Calculated properties

Within r2SCAN+D4, β-LiGaO2 is found to have a bulk modulus of 98 GPa.

B1 NbC was studied in HSE06, where its bulk modulus equals 332 GPa. Experimentally, NbC (Fm-3m) has a bulk modulus of 300 GPa (room-temperature experiment of Brown et al. 1966).

Within AFQMC, under hydrostatic pressure, cubic diamond (C) (geometry: r2SCAN) (remark: in a supercell of 8 atoms, carried to the infinite crystal by the RPA) is found to have a bulk modulus of 453 GPa. Measurements on it find a bulk modulus of 443 GPa (diamond).

bromargyrite (AgBr) was studied in PBE, where its bulk modulus equals 39 GPa. Experimentally, it has a bulk modulus of 40.6 GPa.

spinel ZnFe2O4 in Fd-3m was studied in revPBE, where its bulk modulus equals 146 GPa. When ZnFe2O4 (Fd-3m) is measured, the bulk modulus is 166 GPa (normal spinel, powder).

K2Ca(CO3)2 in R-3m was studied in PBE, where its bulk modulus equals 41 GPa. Experiment gives it a bulk modulus of 46.9 GPa (single crystal, 295 K, single-crystal and powder synchrotron XRD in a diamond anvil cell).

Within PBE0, alpha-As2Te3 in C2/m is found to have a bulk modulus of 15 GPa. Experimentally, it has a bulk modulus of 24 GPa (powder, high-pressure X-ray diffraction).

Within r2SCAN+D3, Fe3Si in Fm-3m is found to have a bulk modulus of 182 GPa.